Calculated properties

HSE06 predicts that neutral antisite zinc on the tungsten sublattice (ZnW) in WZn<sub>6</sub> (Fm-3m) (28-atom supercell) (remark: doubtful) has a density of states within about 0.4 eV of the Fermi level of 0.340 states/eV per atom.
HSE06 predicts that Ni<sub>5</sub>Pt<sub>3</sub>Si<sub>4</sub> (I-42m) has a longitudinal speed of sound in a polycrystal of 5.299 km/s, a transverse speed of sound in a polycrystal of 2.554 km/s and an elastic Debye temperature of 360.3 K.
Measurements on YTaO4 (M' monoclinic, P2/c) find a formation enthalpy of -2067 kJ/mol (powder, 298 K, oxide melt solution calorimetry with literature oxide enthalpies). GGA-PBEsol predicts that T-yttrium orthotantalate has a formation energy of -3.35 eV per atom.
HSE06 gives a neutral aluminum monovacancy (VAl) (4-fold site) in Ga<sub>5</sub>Al<sub>2</sub>N<sub>5</sub>P<sub>2</sub> (P1) (28-atom simulation cell, with respect to the elemental phases) (remark: doubtful: it includes the strain energy of another functional's geometry) a formation energy of 5.00 eV.
r2SCAN+D3(BJ) gives LuF<sub>3</sub> (lutetium(III) fluoride) (Pm-3m) a computed widest gap near the Fermi level of 6.705 eV and a computed gap between filled and empty levels of 6.705 eV.
GGA-PBEsol predicts that a neutral potassium monovacancy (VK) in K<sub>2</sub>UO<sub>4</sub> (potassium monouranate) (I4/mmm) (35-atom supercell) has a mean outward shift of the defect site's first shell of neighbours of 0.104 Å and a largest shift of a host atom of 0.223 Å.
vdW-DF-C09 predicts that NaAgZnCdIn<sub>2</sub>S<sub>6</sub> (Pm) has a mean electron effective mass of 0.15 electron masses.
GGA-PBEsol predicts that MnCoCdSi (P4mm) has a volume of 12.9 Å³ per atom.
BEEF-vdW predicts that a (110)-oriented CaBi surface (P4/mmm) (d<sub>slab</sub> = 10.5 Å) has a work function of 3.58 eV.
HISS predicts that the (100) surface of CaHOF (Pmn21) (10.6 Å film) has an electron affinity of 1.04 eV.
optB88-vdW gives a (110)-oriented inverse Heusler Fe<sub>2</sub>CoAl surface (d<sub>slab</sub> = 4.0 Å) a net magnetic moment of 1.42 μB per atom.
r²SCAN predicts that a (100)-oriented Ni<sub>2</sub>AuZn surface (Pmmn) (d<sub>slab</sub> = 8.5 Å) has a mean distance to the nearest neighbour of 2.542 Å and a shortest distance between two atoms of 2.517 Å.
HSE06 predicts that phosphorus-site silicon (SiP) in Ag<sub>2</sub>CuPS<sub>4</sub> (I-4) (sublattice concentration 1/4) (remark: doubtful: it includes the strain energy of another functional's geometry) has a substitution energy of -0.41 eV.
GGA-PBEsol predicts that manganese-site cobalt (CoMn) (next to 6 Al and 6 Mn) in gamma2-Mn<sub>5</sub>Al<sub>8</sub> (sublattice concentration 1/10) has a substitution energy of -0.24 eV.
r2SCAN+rVV10 gives copper-site iron (FeCu) (site 1 of 3) in gamma-cupric molybdate (sublattice concentration 1/6) a net spin moment of the cell of 9 μB and a largest spin moment on one atom of 3.913 μB.
r2SCAN+D3(BJ) gives the (110) surface of Sc5Ag4Al (P4/mmm) (4.8 Å film) a computed band gap of 0.00 eV.